Te2O5 (P21); r²SCAN; atomic volume 14.2 Å³ per atom [lab value: volume 13.85 Å³/atom (diffraction)]
Ca1 Ge1 In3 N5 (C2221); r²SCAN; atomic volume 14.8 Å³ per atom
Ge4 K8 O17 Zn4 (P21); r²SCAN; atomic volume 15.1 Å³ per atom
Li9 Mg8 Ni2 (Cmmm); r²SCAN; atomic volume 18.1 Å³ per atom
Ta3Sn2C2 (P63/mmc); r²SCAN; atomic volume 17.1 Å³ per atom
Na1 S2 Sb1 (R-3); HSE06; atomic volume 25.6 Å³ per atom [lab value: Na1 S2 Sb1 (P-1): volume 23.95 Å³/atom (diffraction)]
Ba2 Gd5 Sb3 Te4 (R-3m); r²SCAN; atomic volume 33.6 Å³ per atom
Al5 Ga1 In5 S17 Sc1 Te1 (P1); HSE06; atomic volume 24.9 Å³ per atom
D024 HfPt3; r²SCAN; atomic volume 16.1 Å³ per atom [lab value: volume 15.83 Å³/atom (diffraction)]
Ba3 F8 K2 (P-3m1); r2SCAN+rVV10; atomic volume 20.4 Å³ per atom
KY4Th3As6Te2 (R-3m); r²SCAN; atomic volume 28.0 Å³ per atom
Mg14 Sb9 (R-3m); r2SCAN+rVV10; atomic volume 31.0 Å³ per atom